DFT results

MS0 run on YbAsO4 (I41/amd), +3% uniaxial strain along [001] (remark: doubtful) finished: hole mass (harmonic mean over directions) = 2.616 m_e
MVS run on Sr2Ca2SiGe (Imma), +3% biaxial strain in the (001) plane, other dimensions held finished: hole mass (harmonic mean over directions) = 0.667 m_e
DFT-r2SCAN run on HgCd₂Mg₃Se₆ (P3m1, no. 156), P = 8 GPa finished: hole mass (harmonic mean over directions) = 0.400 m_e
SCAN+rVV10 run on Ca₃PbO₄ (Pm3̄m, no. 221) finished: hole mass (harmonic mean over directions) = 0.120 m_e
PBEsol+D3 run on Sn3As4 (P-43m), at 2 GPa finished: hole mass (harmonic mean over directions) = 0.311 m_e
r2SCAN+D3(BJ) run on C4H8N2O4 (C2/m), +1.2% shear strain between [100] and [010] (remark: doubtful) finished: hole mass (harmonic mean over directions) = 5.356 m_e
rVV10 run on C₆H₂F₄O₂ (P2₁/c, no. 14), P = 3 GPa finished: hole mass (harmonic mean over directions) = 5.488 m_e
DFT-r2SCAN run on Zn₄PbSe₂Te₃ (I4̄m2, no. 119) finished: hole mass (harmonic mean over directions) = 0.664 m_e
rev-vdW-DF2 run on WSe2 (P-6m2), +5.4% shear strain between [11-20] and [1-100] finished: hole mass (harmonic mean over directions) = 0.993 m_e, energy relative to the unstrained cell = 14.41 meV/atom, shear stress = 4.008 GPa; vs observed: WSe2 (1H monolayer, P63/mmc): hole mass = 0.4 m_e (monolayer, doped, scanning SET compressibility)
DFT-r2SCAN run on NaIBr₂ (R3̄m, no. 166) finished: hole mass (harmonic mean over directions) = 1.391 m_e
SCAN run on OsWKO₆ (P312, no. 149) finished: hole mass (harmonic mean over directions) = 1.507 m_e, largest spin moment on one atom = 2.102 μB
vdW-DF-C09 run on Mg₂Na₂AsP (P4̄m2, no. 115) finished: hole mass (harmonic mean over directions) = 0.302 m_e